formula & symmetry & system & functional & remark & result & measured \\
\hline
TaBiO5 & P4/n & - & r2SCAN & - & V/N 13.8 Å3/atom & - \\
orthorhombic TlCsGeCl$_{5}$Br & Imm2, No. 44 & - & PET-MAD-S 1.6 (machine-learned potential) & - & bulk modulus B 15 GPa & - \\
tetragonal Zn$_{2}$AgCuTi$_{8}$ & I4/mmm, No. 139 & - & PBEsol & - & enthalpy of formation -0.12 eV per atom & - \\
tetragonal ZnAgAu$_{2}$Zr$_{2}$Mg$_{2}$ & P-4m2, No. 115 & - & r2SCAN+SOC & - & enthalpy of formation -0.47 eV per atom & - \\
trigonal ZnCaFr$_{2}$I$_{6}$ & P-3m1, No. 164 & - & PBEsol & doubtful & electron effective mass m* 0.44 m_e & - \\
hexagonal ordered SnSe$_{1.5}$Te$_{0.5}$ & P-6m2, No. 187 & - & r2SCAN+rVV10 & - & softest optical mode frequency at q = 0 (negative if unstable) -53.40 cm^-1 & - \\
GaAl3As2PSb & Pm & - & LAK & - & directional harmonic mean hole mass ⟨1/m$_{h}$*⟩⁻¹ 0.259 m_e; energy relative to the composition-weighted average of GaAl$_{3}$As$_{3}$Sb and GaAl$_{3}$P$_{3}$Sb in their Amm2 forms 2.072 meV atom⁻¹ & - \\
monoclinic GaAlCu$_{2}$I$_{8}$ & C2, No. 5 & - & r2SCAN & doubtful & directional harmonic mean hole mass ⟨1/m$_{h}$*⟩⁻¹ 1.228 m_e & - \\
monoclinic TiTeS & Cm, No. 8 & - & HSE06+D3(BJ) & - & V/N 22.1 Å3/atom & - \\
LiNi2Si & Fm-3m & - & AM05 & - & enthalpy of formation -0.54 eV per atom & - \\
cubic InSn$_{3}$O & Pm-3m, No. 221 & (001) plane strained biaxially by +2% & PBEsol & - & V/N 23.1 Å3/atom & - \\
AuNbF6 & Fm-3m & - & HSE06 & - & V/N 21.8 Å3/atom & - \\
rhombohedral SnSb$_{2}$S$_{2}$Te$_{2}$ & R3m, No. 160 & uniaxially strained by +1.6% along [1-100] & LDA & - & V/N 26.7 Å3/atom & - \\
rhombohedral cesium hexafluoroosmate(V) & R-3, No. 148 & uniaxially strained by +1.5% along [1-100] & PBEsol & doubtful: two programs disagree under PBEsol & V/N 18.5 Å3/atom & - \\
ZrTiSb & P4/nmm & - & PET-MAD-S 1.6 (machine-learned potential) & - & elastic modulus C$_{44}$ 24.49 GPa; Poisson's ratio (Voigt–Reuss–Hill average) 0.386 & - \\
TiZr2Al & I4/mmm & - & PET-MAD-S 1.6 (machine-learned potential) & - & arithmetic mean of the Voigt and Reuss shear moduli 44.88 GPa; Hill-averaged Young's modulus 115.9 GPa; elastic modulus C$_{11}$ 135.7 GPa; elastic modulus C$_{12}$ 79.54 GPa; elastic modulus C$_{13}$ 70.28 GPa; elastic modulus C$_{33}$ 125.0 GPa & - \\
hexagonal Al$_{2}$NiRuTi$_{2}$ & P-6m2, No. 187 & - & OFR2 & - & V/N 14.1 Å3/atom & - \\
monoclinic YNaAs$_{2}$O$_{7}$ & C2, No. 5 & - & r2SCAN+D3(BJ) & - & average high-frequency dielectric constant 2.896; zero-frequency electronic refractive index (directional average) 1.702 & - \\
In2SiO5 & Cmcm & - & PET-OMAD-S (machine-learned potential) & without LO-TO splitting & top zone-centre optical mode 868 cm^-1 & - \\
cubic MoBaO$_{3}$ & - & (001) plane strained biaxially by +1.2% & PBEsol & without LO-TO splitting & top zone-centre optical mode 583 cm^-1 & - \\
Cd4Zn3S6Se & R3m & - & TASK & - & calculated min. direct gap 2.225 eV & - \\
rhombohedral ordered GeS$_{0.5}$Te$_{0.5}$ & R3m, No. 160 & - & rVV10 & - & V/N 25.5 Å3/atom & - \\
tetragonal vanadium digermanide & I4/mmm, No. 139 & - & SevenNet-0 (machine-learned potential) & - & softest optical mode frequency at q = 0 (negative if unstable) 118.3 cm^-1 & - \\
cubic PdLi$_{2}$Sb & F-43m, No. 216 & - & r2SCAN & - & electronic density of states near the Fermi level (within about 0.2 eV) 0.307 states/eV per atom; average band velocity magnitude at E$_{F}$ 8.216 10⁵ m/s & - \\
tetragonal In$_{4}$PN$_{2}$Sb & P-4m2, No. 115 & - & HSE06 & - & V/N 21.9 Å3/atom & - \\
ScRhCuAu & Pmmm & - & PBEsol & without LO-TO splitting & top zone-centre optical mode 244 cm^-1 & - \\
tetragonal PdCaN & P4/mmm, No. 123 & - & r2SCAN & - & mass per unit volume 5.462 g/cm3; average nearest-neighbour interatomic distance 2.130 Å; unit-cell parameter a 3.545 Å; length of lattice vector c 3.883 Å; avg. NN distance at the Pd site (2 neighbors) 1.941 Å & - \\
rhombohedral ZnNa$_{3}$F$_{6}$ & R3, No. 146 & same cell size and shape as Na$_{3}$HgF$_{6}$ & r2SCAN+SOC & doubtful: the average over energy may be far from the value at the Fermi level itself, and can even change the other way & electronic density of states near the Fermi level (within about 0.2 eV) 1.037 states/eV per atom & - \\
rhombohedral ZnCu$_{3}$Y$_{2}$ & R-3m, No. 166 & same cell size and shape as Y$_{2}$Ir$_{3}$Zn & PBEsol & - & electronic density of states near the Fermi level (within about 0.2 eV) 0.655 states/eV per atom; direction-averaged ω$_{p}$ 4.368 eV; intraband plasma energy for polarisation parallel to the basal plane 4.065 eV; Drude plasma frequency for light polarized along c 4.918 eV; orientation-averaged ρλ product 12.32 10⁻¹⁶ Ω m²; (ρλ)_ab 13.91 10⁻¹⁶ Ω m² & - \\
tetragonal Zr$_{2}$LuN$_{3}$ & I4/mmm, No. 139 & - & HSE06 & - & calculated electronic band gap 0.00 eV & - \\
RbPbSbBr2Cl4 & C2 & - & vdW-DF3-opt1 & - & energy relative to the composition-weighted average of RbPbSbCl$_{6}$ and RbPbSbBr$_{6}$ in their P312 forms -1.714 meV atom⁻¹ & - \\
orthorhombic silver iodide & Cmme, No. 67 & - & rVV10 & without LO-TO splitting & top zone-centre optical mode 198 cm^-1 & AgI (P63mc): highest zone-centre phonon = 112 cm⁻¹ (nanostructure, Raman scattering) \\